[MACE-MPA-0 (machine-learned potential)] Al6N2PAs3 (space group P3m1): cell volume per atom = 18.2 Å^3/atom
[SCAN] In3NPAs (space group P3m1): electronic density of states near the Fermi level (within about 0.2 eV) = 0.103 states/eV per atom
[HSE06 hybrid DFT] MgRh5 (space group R32), +2.4% biaxial strain parallel to (0001): electronic density of states near the Fermi level (within about 0.2 eV) = 0.926 states/eV per atom, E(ε) − E(0) = 17.17 meV/atom, half-trace of the in-plane stress tensor (compression negative) = 8.404 GPa
[rVV10] W2CrS4Se2 (space group P3m1): m_h* (harmonic average over directions) = 1.014 m_0
[AK13] SrNi2F6 (space group P-31m) (remark: doubtful): electron effective mass = 8.73 m_0
[HSE06 hybrid DFT] CaSn3O4 (space group P-62c): formation energy per atom = -1.59 eV atom⁻¹
[WC] 3R-copper aluminum oxide (remark: doubtful: it includes the strain energy of another functional's geometry): formation energy per atom = -2.14 eV atom⁻¹
[SevenNet-l3i5 (machine-learned potential)] RbTlPdF3Br (space group Pm): transverse wave speed c_T in a polycrystalline solid = 1.064 km s⁻¹, Debye temperature from elastic constants = 122.2 K
[r2SCAN+rVV10] ordered Hg0.4Zn0.6S0.4Te0.6 (space group R3m), -1% biaxial strain parallel to (10-10): cell volume per atom = 26.7 Å^3/atom
[DFT (PBEsol)] SrGa2SiN4 (space group I-42m): C13 = 125.9 GPa, C33 = 132.1 GPa, C44 = 109.0 GPa, Poisson's ratio (Voigt–Reuss–Hill average) = 0.285, polycrystalline longitudinal elastic wave velocity v_l = 6.778 km s⁻¹, transverse wave speed c_T in a polycrystalline solid = 3.716 km s⁻¹
[DFT (PBEsol)] MgPd2Zn (space group P4/mmm): ρ(300 K) = 3.9 μΩ·cm
[TPSS] ScZn3 (space group P63/mmc), on the lattice of TiZn3: electronic density of states near the Fermi level (within about 0.2 eV) = 0.495 states/eV per atom
[EV93] ordered Na0.75Li0.25HS (space group P1), in the unit cell of Na3LiH4Se4: calculated energy band gap = 3.79 eV
[DFT-LDA] Ir3Si2 (space group P-3m1): cell volume per atom = 13.9 Å^3/atom
[r2SCAN meta-GGA] ZnIn2Te2Se2 (space group C2): electron effective mass = 0.14 m_0
[r2SCAN meta-GGA] Ag2O (space group Fm-3m): cell volume per atom = 15.5 Å^3/atom; vs measured: Ag2O (Pn-3m): volume = 17.50 Å³/atom (diffraction)
[r2SCAN meta-GGA] Ga4P3N (space group Pm-3m): electronic density of states near the Fermi level (within about 0.4 eV) = 0.425 states/eV per atom, frequency of the highest optical mode at Γ in the computed cell = 331.5 cm^-1
[r2SCAN meta-GGA] kesterite CdAg2SnS4: theoretical density = 4.848 g cm⁻³, average nearest-neighbor distance = 2.471 angstrom, lattice parameter along the a axis = 5.879 angstrom, c = 11.40 angstrom, average Sn-site bond length (4 nearest neighbors) = 2.420 angstrom; vs measured: CdAg2SnS4 (orthorhombic, Cmc21): density = 4.9521 g/cm³ (X-ray density)
[PET-OMat-S (machine-learned potential)] rocksalt strontium sulfide: cell volume per atom = 27.9 Å^3/atom; vs measured: volume = 27.27 Å³/atom (diffraction)
[HSE06 hybrid DFT] SrScAlTeSe3 (space group Aem2): calculated energy band gap = 2.94 eV
[DFT (PBEsol)] Cs3AgAuCl2Br3 (space group I4mm): formation energy per atom = -1.24 eV atom⁻¹
[PBE0] NaAlAsH (space group P63mc): lowest zone-center optical phonon frequency (negative if imaginary) = 57.26 cm^-1
[r2SCAN meta-GGA] ordered Ta1.5Nb2.5Al0.5Ga0.5Ge (space group P1): cell volume per atom = 17.0 Å^3/atom
[BLYP] PdCu2Ga (space group P4/mmm): cell volume per atom = 14.4 Å^3/atom
[PET-OMAD-S (machine-learned potential)] SrIrAl4Si2 (space group P4/mmm): lowest zone-center optical phonon frequency (negative if imaginary) = 95.93 cm^-1
[DFT-LDA] Co2NiSi3P6 (space group C2): cell volume per atom = 16.1 Å^3/atom
[r2SCAN meta-GGA] ordered CdS0.25Se0.5Te0.25 (space group R3m): formation energy per atom = -0.59 eV atom⁻¹
[r2SCAN meta-GGA] Ti2SiO6 (space group C2): Si–neighbour distance averaged over the 4 closest atoms = 1.625 angstrom, Ti–neighbour distance averaged over the 4 closest atoms = 1.812 angstrom
[HSE06 hybrid DFT] Ti2Ag (space group I4/mmm), ε_[100] = -1%, uniaxial: calculated energy band gap = 0.00 eV
[HSE06 hybrid DFT] Al2S2Te (space group I41md): electron effective mass = 0.50 m_0
[r2SCAN meta-GGA] Ba2GaVO6 (space group Fm-3m), on the lattice of Ba2GaTaO6: average nearest-neighbor distance = 2.137 angstrom, average V-site bond length (6 nearest neighbors) = 1.939 angstrom
[SevenNet-l3i5+D3(BJ) (machine-learned potential)] Xe (space group P63/mmc): lowest zone-center optical phonon frequency (negative if imaginary) = 14.15 cm^-1